DFT results

| Crystal | Symmetry | System | Method | Volume per atom [Å³/atom] | observed |
|---|---|---|---|---|---|
| CsRuO₃ | P6₃/mmc, #194 | - | r2SCAN+rVV10 | 17 | - |
| Pd₂PtS₆ | P1̄, #2 | - | HSE06+D3 | 18 | - |
| Ca₅SnSb₂ | Pnma, #62 | NSP calculation | r2SCAN+rVV10 | 32 | - |
| PbCuVO₄(OH) | Pnma, #62 | - | DFT (r2SCAN) | 12 | volume = 12.01 Å³/atom (diffraction) |
| Sc₆ZnAlO₂ | Fm3̄m, #225 | - | DFT (PBE) | 17 | - |
| K₂Ni₃O₄ | R3̄m, #166 | - | r2SCAN+rVV10 | 14 | - |
| Eu₂SeCl₂ | P3̄m1, #164 | - | r2SCAN+rVV10 | 28 | - |
| RaMnO₂ | Cmcm, #63 | - | r2SCAN+rVV10 | 16 | - |